{"compound": "α-silver gallate", "space_group": "R3̄m", "method": "HSE06 hybrid DFT", "volume per atom [Å^3/atom]": 12.0, "measured": "AgGaO2 (Pna21): volume 13.59 Å³/atom (293 K, diffraction)"}
{"compound": "rhombohedral ZnMoO₄ (zinc molybdenum oxide)", "space_group": "R3̄", "method": "r2SCAN+D4", "volume per atom [Å^3/atom]": 13.6, "measured": "ZnMoO4 (P-1): volume 14.27 Å³/atom (diffraction)"}
{"compound": "triclinic BeMnAl₂O₆ (beryllium manganese aluminum oxide)", "space_group": "P1̄", "method": "r2SCAN+U", "volume per atom [Å^3/atom]": 8.5}
{"compound": "monoclinic AlF₃·3H₂O", "space_group": "Pc", "method": "r2SCAN+rVV10", "volume per atom [Å^3/atom]": 8.1}
{"compound": "orthorhombic Rb₂Co₂O₅ (rubidium cobalt oxide)", "space_group": "Fdd2", "method": "r2SCAN+U", "volume per atom [Å^3/atom]": 17.8}
{"compound": "monoclinic CaTh₂I₆ (calcium thorium iodide)", "space_group": "C2/m", "method": "r2SCAN+rVV10", "volume per atom [Å^3/atom]": 38.6}
{"compound": "tetragonal Li₂BaAg intermetallic", "space_group": "P4/nmm", "method": "r2SCAN meta-GGA", "volume per atom [Å^3/atom]": 30.5}
{"compound": "Cs2Hg3Te4", "space_group": "Pnma", "method": "r2SCAN+rVV10", "volume per atom [Å^3/atom]": 40.2}
{"compound": "monoclinic Ir₂SiS₃", "space_group": "P2₁", "method": "r2SCAN meta-GGA", "volume per atom [Å^3/atom]": 15.4}
{"compound": "orthorhombic K₂NiP₂ (potassium nickel phosphide)", "space_group": "Cmcm", "method": "r2SCAN meta-GGA", "volume per atom [Å^3/atom]": 23.0, "measured": "volume 24.76 Å³/atom (diffraction)"}
{"compound": "TiFeSi", "space_group": "Pnma", "method": "r2SCAN meta-GGA", "volume per atom [Å^3/atom]": 13.0, "measured": "TiFeSi (Ima2): volume 13.23 Å³/atom (diffraction)"}
{"compound": "tetragonal Ta₄PdSi (tantalum palladium silicide)", "space_group": "P4/mcc", "system": "non-spin-polarized", "method": "r2SCAN meta-GGA", "volume per atom [Å^3/atom]": 16.6}
{"compound": "monoclinic Rb₂AgAuI₆ (rubidium silver gold iodide)", "space_group": "C2/m", "method": "r2SCAN+rVV10", "volume per atom [Å^3/atom]": 39.6}
{"compound": "tetragonal WMn₅B₄ (tungsten manganese boride)", "space_group": "P4₁2₁2", "method": "r2SCAN meta-GGA", "volume per atom [Å^3/atom]": 9.5}
{"compound": "orthorhombic Ti₅CuP₃ (titanium copper phosphide)", "space_group": "Amm2", "method": "r2SCAN meta-GGA", "volume per atom [Å^3/atom]": 14.1}
{"compound": "orthorhombic TlCoCl₃ (thallium cobalt trichloride)", "space_group": "Pnma", "method": "HSE06 hybrid DFT", "volume per atom [Å^3/atom]": 24.0}